Compound & Space group & Case & experiment & Method & Remark & Result \\
\hline
wurtzite ZnS & - & - & volume 19.81 Å³/atom (diffraction) & WC & - & cell volume per atom 20 A^3/atom \\
GeSi$_{2}$N$_{4}$ & P2$_{1}$/m, monoclinic & (010) in-plane biaxial strain of +1% & - & PBEsol & - & average electron effective mass 0.43 m0 \\
body-centered cubic Pt & - & - & Pt (Fm-3m): volume 15.09 Å³/atom (diffraction) & GFN1-xTB (tight binding) & - & cell volume per atom 17 A^3/atom \\
HgSiNAs & P3m1, trigonal & - & - & PET-OMAD-S (machine-learned potential) & - & lowest zone-centre optic mode frequency (negative when imaginary) 56.78 cm^-1 \\
ordered Si$_{2.5}$Ge$_{0.5}$N$_{4}$ & Pm, monoclinic & uniaxial strain ε = -2.4% along [010] & - & HSE06@PBE & - & calculated band-gap energy 5.6 eV \\
Heusler YAu$_{2}$In & - & - & - & MACE-MPA-0 (machine-learned potential) & - & formation energy per atom -0.7 eV/atom \\
Ta2WC3 & P-3m1 & - & - & WC & - & density of states N(E) averaged over approximately E$_{F}$ ± 0.2 eV 0.377 states/eV per atom \\
Y$_{3}$GaP$_{4}$ & Pm-3m, cubic & cell parameters taken from Y$_{3}$InP$_{4}$ & - & PBEsol & doubtful & density of states N(E) averaged over approximately E$_{F}$ ± 0.2 eV 0.298 states/eV per atom \\
SrFeO$_{2}$ & P4/mmm, tetragonal & - & volume 13.84 Å³/atom (diffraction) & PBEsol & - & cell volume per atom 13 A^3/atom \\
antiperovskite Mn$_{3}$GaC & Pm-3m, cubic & non-spin-polarized & - & AM05 & - & calculated band-gap energy 0.0 eV \\
ordered Mg$_{0.5}$Zn$_{0.5}$O & P3m1, trigonal & (11-20) in-plane biaxial strain of -0.75% & - & PBE & - & lattice parameter a 3.288 Å; lattice parameter c 5.169 Å; mass density 4.145 g/cm^3; ⟨d$_{NN}$⟩ 1.991 Å; minimum first-shell distance around O 1.980 Å; maximum distance from O to its first-shell neighbors 2.006 Å \\
InGa$_{2}$Al$_{3}$N$_{6}$ & Cm, monoclinic & uniaxial strain ε = +0.5% along [001] & - & HSE06@PBE & - & calculated direct band gap 3.200 eV \\
ordered Ge$_{0.125}$Si$_{0.875}$ & Amm2, orthorhombic & - & - & PET-OMat-S (machine-learned potential) & without LO-TO splitting & highest-frequency Γ mode without LO–TO splitting 496 cm^-1 \\
TaWO$_{4}$ & Cmmm, orthorhombic & - & - & PBE & - & cell volume per atom 11 A^3/atom \\
hexagonal diamond Si & - & uniaxial strain ε = -0.5% along [1-100] & unstrained Si (Fd-3m): volume 20.02 Å³/atom (diffraction) & modified Tersoff (force field) & - & cell volume per atom 20 A^3/atom \\
ordered KTa$_{0.5}$Nb$_{0.5}$O$_{3}$ & R3m, rhombohedral & (0001) in-plane biaxial strain of +4.5% & - & PBE & - & lattice parameter a 5.969 Å; lattice parameter c 13.81 Å; mass density 5.240 g/cm^3; ⟨d$_{NN}$⟩ 2.083 Å; minimum first-shell distance around O 1.902 Å; maximum distance from O to its first-shell neighbors 2.255 Å \\